Computed values

formula	symmetry	system	measured	method	result
Ru$_5$Ir intermetallic	No. 189	-	-	r2SCAN	density 14.19 g/cm³; energy above competing phases 0 meV/atom; cohesive energy 6.47 eV/atom; states at Fermi level 0.72 per eV per atom
Cr3C2	Cmcm	-	Cr3C2 (Pnma): bulk modulus 292 GPa (powder, synchrotron XRD in a diamond anvil cell to 44.5 GPa)	r2SCAN	bulk modulus 237 GPa
AsSc$_3$Te$_3$	No. 11	-	-	r2SCAN+rVV10	magnetic moment 0.0 μB/atom
NbP	P-6m2	-	-	r2SCAN+rVV10	volume 16 Å³/atom
Sr8Bi11SbO38	P2	-	-	r2SCANh	magnetic moment 0.0 μB/atom
Al$_4$CO$_4$	No. 36	-	-	G0W0 from r2SCAN	computed band gap by G0W0 6.27 eV
zinc beryllium sulfide ZnBe$_2$S$_3$	No. 36	-	-	r2SCAN+rVV10, for its lowest face	surface energy 0.72 J/m²; ionisation energy of the face 6.87 eV
AsO$_5$Sb	No. 19	Ge-on-As substitution (GeAs)	-	r2SCAN, against HSE06's band edges	defect's deepest level, from the nearer band edge 1.52 eV; dopant acceptor level above the valence-band top 1.52 eV